Computed values

Formula	Space group	System	experimental value	Theory	Remark	Result
K2NiF4-type rubidium tetrafluorozincate	-	-	-	DFT-LDA	-	computed band gap 4.35 eV
Ba₂Cl₆Sr	P6̄2m	+4.5% [11̄00]/[0001] shear strain	-	r2SCAN meta-GGA	-	mean distance to the nearest neighbour 3.089 Å; shortest distance from Sr to its first shell of neighbours 2.960 Å; longest distance from Sr to its first shell of neighbours 3.271 Å
Y3ScC2Se2	P3m1	-	-	DFT (PBEsol)	-	bulk modulus 109 GPa
AuNi₂Sn₂	P3m1	at 6 gigapascals	-	MACE-MPA-0 (machine-learned potential)	without LO-TO splitting	top optical phonon 241 cm⁻¹
Ti4CrC4	I4/m	-	-	HSE06 hybrid DFT	-	net moment 0.34 μB per atom
Al₂As₆BGa₃	P3m1	-	-	GFN1-xTB (tight binding)	-	lowest optical phonon at the zone centre (negative if imaginary) 32.17 cm⁻¹
S₅SeTi₃	R3	-	-	r²SCAN+D3(BJ)	-	volume 19.6 Å³ per atom
Cd₄HgSSe₄	R3m	under biaxial strain of +1.6% in the (0001) plane, other dimensions fixed	-	HSE06 hybrid DFT	without LO-TO splitting	top optical phonon 265 cm⁻¹
AsBIn₃P₃	Amm2	-	-	GFN1-xTB (tight binding)	-	lowest optical phonon at the zone centre (negative if imaginary) 23.96 cm⁻¹
phosphorus	Amm2	under biaxial strain of +1% in the (001) plane	unstrained P (Cmce): volume = 19.03 Å³/atom (293 K, diffraction)	DFT-LDA	-	volume 19.2 Å³ per atom
GeNi₃Zn₃	R3̄m	-	-	DFT (PBEsol)	-	lowest optical phonon at the zone centre (negative if imaginary) 82.64 cm⁻¹; resistivity from phonons at 300 K (in the basal plane) 17.70 μΩ cm; resistivity from phonons at 300 K (along c) 16.02 μΩ cm; electron-phonon coupling constant λ 0.382; electrons' mean free path at 300 K 6.272 nm
MgS₂Zn	I4̄2d	-	-	DFT (PBEsol)	-	volume 20.8 Å³ per atom
Cu₂O₃Sr	Pmmn	-	-	r2SCAN meta-GGA	-	density of states within about 0.4 eV of the Fermi level 0.295 states/eV per atom
PtSe₈SnZr₂	P3m1	under biaxial strain of +3% in the (0001) plane	-	r²SCAN+D3(BJ)	-	lattice constant a 3.887 Å; lattice constant c 23.31 Å; density 6.141 g/cm³; mean distance to the nearest neighbour 2.676 Å; shortest distance from Se to its first shell of neighbours 2.551 Å; longest distance from Se to its first shell of neighbours 2.731 Å
In6PSb5	C222	-	-	PET-MAD-S 1.6 (machine-learned potential)	-	energy of formation -0.24 eV per atom
AgCl₄Cu₃	I4̄2m	under biaxial strain of +0.8% in the (001) plane	-	r2SCAN meta-GGA	-	volume 20.9 Å³ per atom
Au₂BrCs₃	P4/mmm	-	-	r2SCAN meta-GGA	-	lattice constant a 4.294 Å; lattice constant c 12.94 Å; density 6.074 g/cm³; mean distance to the nearest neighbour 3.712 Å
BaBi₁₀Sr	C2/m	+6.75% [010]/[100] shear strain	-	r2SCAN meta-GGA	doubtful: it relaxed to a cell whose proportions differ from the given one's by over 8%	density of states within about 0.4 eV of the Fermi level 0.425 states/eV per atom; energy relative to the unstrained cell 5.621 meV/atom; shear stress 0.757 GPa
Mg2CdZnSe4	P-4m2	-	-	DFT-LDA	-	mean electron mass 0.12 electron masses
CuGa₄Ir	I422	-	-	MS-PBEl	-	energy of formation -0.26 eV per atom
PtV	P4/mmm	under biaxial strain of +1.5% in the (100) plane	-	HSE06 hybrid DFT	-	computed band gap 0.00 eV
Ca4As2HBr	R-3m	-	-	DFT (PBEsol)	-	hole mass (harmonic mean over directions) 0.695 m_e; shear modulus (Hill average) 17.84 GPa; Young's modulus (Hill average) 45.11 GPa; elastic constant C11 68.67 GPa; elastic constant C12 27.94 GPa
orthorhombic copper germanate	Pmma	-	volume = 11.98 Å³/atom (diffraction)	rVV10	not the ground state	volume 12.3 Å³ per atom
Ga2Al2B3P7	Imm2	-	-	DFT (PBEsol)	-	density 3.252 g/cm³; mean distance to the nearest neighbour 2.099 Å; lattice constant a 3.522 Å; lattice constant b 24.68 Å; lattice constant c 5.199 Å; mean distance from the B site to its 4 nearest neighbours 2.031 Å
Ba₂MnO₆Sn	Fm3̄m	-	-	r2SCAN meta-GGA	not the ground state	lowest optical phonon at the zone centre (negative if imaginary) 135.1 cm⁻¹
cesium hexachloroantimonate	R3̄	-	-	RS-DDH	-	computed smallest direct gap 4.899 eV
AgLaPbSeTe₂	Cmcm	-	-	DSH+SOC	-	computed smallest direct gap 1.443 eV
In3Al2P5	R3m	-	-	DFT (PBEsol)	-	elastic constant C13 41.70 GPa; elastic constant C33 141.3 GPa; elastic constant C44 31.86 GPa; Poisson's ratio (Hill average) 0.288; Vickers hardness (empirical estimate) 5.509 GPa; longitudinal speed of sound in a polycrystal 5.578 km/s
wolframite-type scandium tantalate	-	uniaxial strain ε = +2% along [100]	-	r2SCAN meta-GGA	-	lowest optical phonon at the zone centre (negative if imaginary) 114.4 cm⁻¹; mean electronic relative permittivity 4.668; long-wavelength refractive index (mean over directions) 2.160
Nb₃Zr₅	P4/mmm	-	-	r2SCAN meta-GGA	-	volume 21.0 Å³ per atom
B₂Co₂MnNi	Fmm2	+0.75% [001]/[100] shear strain	-	AM05	-	computed band gap 0.00 eV
selenium	C2/m	-	Se (trigonal, P3121): highest zone-centre phonon = 237 cm⁻¹ (A1 mode, Raman scattering)	rVV10	without LO-TO splitting	top optical phonon 354 cm⁻¹